First-principles data

We ran r2SCAN on the (321) surface of Nb₆GaSn (Pm-3, #200) and found that its surface energy is 2.1 J/m2. We ran r2SCAN+rVV10 on MnNi₄ (Cmmm, #65) and found that its formation energy is -0.2 eV/atom. When the (001) surface of La₉Sb₅O₅ (P4/n, #85) is calculated with RPBE, the N adsorption energy (RPBE) is -0.09 eV. When the (01-18) surface of Ti₂TaMo₂ (R-3m, #166) is calculated with r2SCAN, the workfunction is 4.2 eV. We ran r2SCAN on the (121) surface of PbMgCdO₄ (Imma, #74) (on: cation) (remark: with the H2O and NH3 split) and found that its ΔΔE_ads(H₂O − NH₃) at a metal/metalloid ion site is -0.47 eV. When K24Ag7SbF48 (P-1) is calculated with r2SCAN, the crystal density is 3.34 g/cm³, the energy above the convex hull of competing phases is 8 meV/atom and the atomization energy per atom is 3.49 eV/atom. When the (110) surface of Ta4W5 (I4/mmm) is calculated with r2SCAN, the surface energy is 3.0 J/m2. When YVO₄ (Cmcm, #63) is calculated with an optimally tuned hybrid (PBE-based, with a spin-orbit correction), the theoretical difference between the minimum direct gap and the fundamental gap with the optimally tuned hybrid functional is 0.01 eV. We ran r2SCAN+U on the (11-26) surface of MgCrTi(PO₄)₃ (R3c, #161) (remark: perhaps lowered by a distortion) and found that its surface energy is 1.0 J/m2. When Sc₆In₃O₂ (I4/mmm, #139) is calculated with r2SCAN+rVV10, the formation energy is -1.5 eV/atom. We ran HSE06 on BaRuO₄ (P2₁/c, #14) and found that its theoretical smallest direct gap is 2.50 eV. When the (02-21) surface of NiAgSn2 (P-3m1) (no spin) is calculated with r2SCAN, the workfunction is 4.3 eV. We ran r2SCAN+U on tusionite (MnSn(BO₃)₂) and found that its average volume per atom is 10 Å³/atom. In the lab, MnSn(BO3)2 (R-3) shows a volume of 10.15 Å³/atom (diffraction). When CaNi31 (I4/mmm) is calculated with r2SCAN, the crystal density is 8.86 g/cm³, the energy above the convex hull of competing phases is 75 meV/atom, the atomization energy per atom is 4.51 eV/atom and the electronic density of states at the Fermi level N(EF) is 1.23 per eV per atom. We ran RPBE on the (114) surface of La₃Ag₄Si₄ (Immm, #71) and found that its RPBE molecular adsorption energy of H₂O is -0.56 eV. We ran r2SCAN, from the Fermi surface on Gd₂PdAl₆Si₄ (R-3m, #166) and found that its directionally averaged Drude plasma energy is 3.76 eV. We ran r2SCAN on CoPd₂Te₂ (Ibam, #72) (remark: the magnetic order is undecided) and found that its largest site-resolved magnetic moment is 0.43 μB, its net magnetization is 0.00 T, its abs(P(EF)) is 0.00 % and its ferromagnetic stabilization energy relative to the lowest competing magnetic order is -1 meV per magnetic atom. We ran r2SCAN+rVV10 on the (011) surface of CsSb (P2₁2₁2₁, #19) and found that its IP is 2.1 eV. When Sc₉Te₂ (Cmc2₁, #36) is calculated with a learned potential, on slabs that it relaxed and DFT didn't, the area-weighted surface energy of the Wulff shape (MLIP-relaxed slabs, no DFT relaxation) is 1.30 J/m2, the fractional contribution of the dominant facet family to the Wulff surface area, using MLFF-relaxed rather than DFT-relaxed slabs is 19 %, the equilibrium crystal shape (ECS) flatness (slabs relaxed by ML potential, not DFT) is 1.108, the elongation of the Wulff polyhedron based on surface slabs relaxed by a machine-learned force field instead of DFT is 1.05 and the sphericity Ψ of the Wulff construction from slabs optimized with a machine-learned interatomic potential and not with DFT is 0.96. We ran r2SCAN on the (211) surface of Zr₄CuGe (I422, #97) and found that its surface energy is 1.8 J/m2. When the (010) surface of NiV2O6 (P-1) (on: anion) is calculated with r2SCAN+U, the ΔE_H* (anion site) is -0.41 eV. When Y₂SiS (Cmcm, #63) is calculated with r2SCAN, the crystal density is 4.59 g/cm³, the energy above the convex hull of competing phases is 50 meV/atom, the atomization energy per atom is 5.55 eV/atom and the electronic density of states at the Fermi level N(EF) is 0.42 per eV per atom. When NaCuTe (P4/nmm, #129) is calculated with DD-r2SCANH with spin-orbit coupling, the DD-r²SCANH direct–fundamental gap difference Eg,dir − Eg is 0.00 eV. We ran r2SCAN on HfSi2 (P6422) and found that its crystal density is 8.11 g/cm³, its energy above the convex hull of competing phases is 112 meV/atom, its atomization energy per atom is 5.69 eV/atom and its electronic density of states at the Fermi level N(EF) is 0.33 per eV per atom. Measurements on HfSi2 (Cmcm) find a density of 8.04 g/cm³.